| Compound | Symmetry | Case | Method | Remark | Result | measured |
|---|---|---|---|---|---|---|
| Cu3Au-type Pd3Sn | - | - | BLYP | - | mean atomic volume 17.6 Å3/atom | volume 15.71 Å³/atom (diffraction) |
| half-Heusler titanium nickel tin | F-43m | - | r2SCAN0 | - | bulk modulus K 150 GPa | bulk modulus 124.9 GPa |
| pyrite-type NiS2 | Pa-3 | - | r2SCAN+rVV10 | - | E_coh 4.15 eV atom⁻¹ | - |
| As1 Nb2 Rb3 Se11 | Cc | at the r2SCAN+rVV10 geometry | HSE06 with spin-orbit coupling | - | calculated Eg^dir 1.99 eV | - |
| spinel FeV2O4 | - | - | vdW-DF2 | - | stiffness matrix element C33 198 GPa; stiffness matrix element C44 52.0 GPa; stiffness matrix element C66 52.0 GPa | - |
| Li2GeO3 (lithium metagermanate) | Cmc21 | - | DFT (PBE) | without LO-TO splitting | highest Γ-point phonon frequency 765 cm⁻¹ | - |
| B2 Hf1 O5 | P21/c | - | r2SCAN+D3 | - | isotropic modulus of rigidity 150 GPa; polycrystalline Young's modulus E 373 GPa; ν_iso 0.244; stiffness matrix element C11 425 GPa; stiffness matrix element C12 148 GPa; stiffness matrix element C13 112 GPa | - |
| FePS3 (iron phosphorus trisulfide) | C2/m | - | r2SCANh | - | cell parameter a 5.950 Å; unit-cell edge length b 10.330 Å; lattice constant c 7.002 Å; angle β between lattice vectors a and c 106.73 degrees | a = 5.94, b = 10.26 Å (on the paper's own axes) |
| Ba2ZnWO6 | Fm-3m | - | DFT (PBEsol) | - | static dielectric constant ε0 33.1 | static permittivity 29.1 (ceramic, at 6.8 GHz, sintered at 1330 C) |
| LaB4 (lanthanum tetraboride) | P4/mbm | - | MS2 | - | ΔEf -0.58 eV atom⁻¹ | - |
| Ag1 I3 O9 Pd1 | P-1 | - | r2SCAN+D3 | - | cell parameter a 7.210 Å; unit-cell edge length b 7.990 Å; lattice constant c 8.564 Å; α 63.13 degrees; angle β between lattice vectors a and c 76.12 degrees; angle between the a and b axes 82.28 degrees | - |
| Na2Te | Fm-3m | - | AM05 | - | mean atomic volume 32.6 Å3/atom | volume 32.60 Å³/atom (diffraction) |
| SnNb2O6 (tin niobate) | C2/c | - | hybrid DFT (HSE06) | - | calculated band gap 2.65 eV | band gap 2.4 eV |
| Fe1 Ge1 H6 O6 | P1 | - | LAK | - | spin magnetic moment of Fe 3.52 Bohr magnetons | - |
| Ba2 In1 Te5 Y1 | Cmc21 | at the r2SCAN+rVV10 geometry | G0W0@r2SCAN, plus r2SCAN's shift by spin-orbit coupling | - | calculated Eg^dir 1.57 eV | band gap 1.36 eV (powder, diffuse reflectance) |
| orthorhombic antimony(III) selenide | Pnma | - | HSE06+D3 | - | Debye characteristic temperature 202 K | Debye temperature 240 K (80 K) |
| NaCl-type calcium telluride | - | - | r2SCANh | - | isotropic modulus of rigidity 26.7 GPa; polycrystalline Young's modulus E 65.7 GPa; ν_iso 0.228; stiffness matrix element C11 90.8 GPa; stiffness matrix element C12 15.0 GPa; stiffness matrix element C13 15.0 GPa | - |
| EuPO4 (europium(III) phosphate) | P21/c | - | r2SCAN+rVV10 | - | spin magnetic moment of Eu 5.99 Bohr magnetons | - |
| Ge1 In2 Na2 Se6 | Cc | - | rev-vdW-DF2 | - | ΔEf -0.66 eV atom⁻¹ | - |
| Ti2GaN | P63/mmc | - | vdW-DF3-opt2 | - | cell parameter a 2.996 Å; lattice constant c 13.225 Å | a = 3 Å (hexagonal) |
| Na1 Sb1 | P21/c | at the r2SCAN+rVV10 geometry | HSE06 with spin-orbit coupling | - | calculated band gap 0.89 eV | band gap 0.82 eV |
| hexagonal lanthanum(III) bromide | P63/m | at the r2SCAN+rVV10 geometry | HSE06 with spin-orbit coupling | - | calculated band gap 4.44 eV | band gap 5.9 eV |
| tetragonal scheelite bismuth orthovanadate | - | - | vdW-DF2 | - | calculated Eg^dir 2.25 eV | - |
| KIO4 | I41/a | - | DFT (r2SCAN) | - | static dielectric constant ε0 5.7 | static permittivity 5.09 (scheelite structure, polycrystal, 298 K) |